DFT results

When Ga2Al2N3Sb (C2) is calculated with optB88-vdW, the density of states within about 0.2 eV of the Fermi level is 0.050 states/eV per atom.
When hexagonal InN ([1-100]–[11-20] shear strain: +3.6%) is calculated with revM06, the theoretical band gap is 2.18 eV. When unstrained InN (P63mc) is measured, the band gap is 0.72 eV.
We ran r2SCAN meta-GGA on rhombohedral Sc₄Au₃In (R-3m) (pressure: 1.5 GPa) and found that its density of states within about 0.2 eV of the Fermi level is 0.660 states/eV per atom.
We ran LAK on TaSi3C4 (R3m) and found that its theoretical band gap is 0.00 eV.
We ran DFT (PBEsol) on rhombohedral ZnSiN₂ (R-3m) (pressure: 4 GPa) and found that its volume is 8.4 Å³/atom.
We ran DFT (PBEsol) on La4ZnIn (P4/mmm) and found that its elastic constant C33 is 34.75 GPa, its elastic constant C44 is 23.45 GPa, its Drude plasma energy (mean over directions) is 4.291 eV, its Drude plasma energy (in the basal plane) is 4.773 eV, its Drude plasma energy (along c) is 3.111 eV and its resistivity times mean free path, ρλ (mean over directions) is 11.08 10⁻¹⁶ Ω m².
When CaIn2Si2 (P-3m1) is calculated with PET-OMAD-S (machine-learned potential), the bulk modulus is 50 GPa.
When rhombohedral FeZn₅ (R32) is calculated with DFT (PBEsol) (remark: not the ground state), the density of states within about 0.2 eV of the Fermi level is 0.713 states/eV per atom, the spin polarisation near the Fermi level is -57.65 % and the largest spin moment on one atom is 1.478 μB.
When Pb4MgS5 (R-3m) (at 2 GPa) is calculated with HSE06 hybrid DFT (remark: without LO-TO splitting), the top optical phonon is 296 cm-1.
When orthorhombic FeNiCo₂Ge₈ (Immm) is calculated with DFT (PBEsol), the bulk modulus is 119 GPa.
We ran DFT (PBEsol) on monoclinic ordered CuIn₀.₅Al₀.₅O₂ (P2/m) and found that its volume is 11.7 Å³/atom.
When trigonal Ga₂AlPSb₂ (P3m1) is calculated with SCAN, the mean electron mass is 0.12 m_e.
When cubic CaF₂ (Fm-3m) is calculated with DFT (PBEsol), the static permittivity is 8.1. Experiment gives it a static permittivity of 6.7 (fluorite, at 640 kHz).
We ran DFT (PBEsol) on tetragonal Cs₄TlI₄Cl (I4) and found that its mean electronic relative permittivity is 3.137, its long-wavelength refractive index (mean over directions) is 1.771 and its birefringence (extraordinary less ordinary index) is -0.078.
We ran DFT (PBEsol) on orthorhombic Ca₂Au (Cmce) (+1% strain along [100], no Poisson relaxation) (remark: without LO-TO splitting) and found that its top optical phonon is 175 cm-1.
We ran WC on tetragonal Y₂SnN₂ (I4/mmm) and found that its density of states within about 0.2 eV of the Fermi level is 0.158 states/eV per atom.
We ran r2SCAN meta-GGA on monoclinic CaBiO₂Cl (P2₁/m) and found that its energy of formation is -2.24 eV/atom.
We ran r2SCAN meta-GGA on tetragonal CaRh₂ZnSi (I4mm) (pressure: 5 GPa) and found that its volume is 16.5 Å³/atom.
When Cu2ZnGeSe3Te (Cm) (on the lattice of Cu2CdGeSe3Te) is calculated with PET-OMat-S (machine-learned potential), the lowest optical phonon at the zone centre (negative if imaginary) is 59.35 cm⁻¹.
We ran DFT (PBEsol) on tetragonal TaAgAl (P4/nmm) and found that its elastic constant C33 is 193.8 GPa, its elastic constant C44 is 61.52 GPa, its Drude plasma energy (mean over directions) is 4.497 eV, its Drude plasma energy (in the basal plane) is 5.333 eV, its Drude plasma energy (along c) is 1.951 eV and its resistivity times mean free path, ρλ (mean over directions) is 13.84 10⁻¹⁶ Ω m².
We ran GAM on rhombohedral Mg₃Y₂O₆ (R3m) (remark: doubtful) and found that its mean electron mass is 0.51 m_e.
We ran r2SCAN meta-GGA on hexagonal MgMoN₂ (P6₃/mmc) (-1% [0001] uniaxial strain) and found that its static permittivity is 15.1.
We ran HSE06 hybrid DFT on low-temperature orthorhombic NaCN (Pmmn) and found that its density is 1.675 g/cm³, its mean distance to the nearest neighbour is 1.609 Å, its lattice constant a is 3.640 Å, its lattice constant b is 5.498 Å, its lattice constant c is 4.856 Å and its mean distance from the Na site to its 8 nearest neighbours is 2.705 Å. In experiments on NaCN (Pmmn), a = 3.622, b = 5.447, c = 4.829 Å (5 K, powder diffraction, on the paper's own axes). In experiments on NaCN (cubic, Fm-3m), the density is 1.6 g/cm³.
We ran r2SCAN meta-GGA on monoclinic Na₂LaBiSeS₃ (Pm) (remark: doubtful) and found that its mean electron mass is 0.41 m_e.
We ran PET-MAD-S 1.6 (machine-learned potential) on orthorhombic MoWB (Cmcm) and found that its volume is 12.2 Å³/atom.
We ran PET-MAD-S 1.6 (machine-learned potential) on hexagonal SiP (P6₃/mmc) (remark: doubtful: it includes the strain energy of another functional's geometry) and found that its energy relative to the R-3m structure is 317.5 meV/atom.
We ran HSE06 hybrid DFT on tetragonal RhNiCd₂ (P4/mmm) and found that its theoretical band gap is 0.00 eV.
When rhombohedral TiSHI (R3m) is calculated with r2SCAN+D3(BJ), the energy of formation is -0.98 eV/atom.
We ran DFT-LDA on B20 CrGe (P213) and found that its net moment is 0.00 μB/atom.
We ran HSE06 hybrid DFT on tetragonal ordered Hg₀.₂₅Cd₀.₅Zn₀.₂₅Te (I-4) and found that its theoretical band gap is 1.21 eV.
We ran vdW-DF-cx on tetragonal ordered BeSe₀.₅Te₀.₅ (I-42d) (remark: without LO-TO splitting) and found that its top optical phonon is 565 cm-1.
We ran DFT (PBEsol) on LaY4Cu (P4/mmm) and found that its density is 5.533 g/cm³, its mean distance to the nearest neighbour is 3.244 Å, its lattice constant a is 3.509 Å, its lattice constant c is 13.61 Å and its mean distance from the Cu site to its 8 nearest neighbours is 2.979 Å.